Calculated properties

We ran DFT-HSE06 on SrGaSiH (space group P3m1) (+2.4% biaxial strain in the (10-10) plane) and found that its cell length c is 5.104 Å, its density ρ is 3.969 g/cm3 and its out-of-plane strain ε_⊥ for the (10-10) orientation is -0.995 %. Measurements on unstrained SrGaSiH (P3m1) find a = 4.188, c = 5.003 Å (diffraction).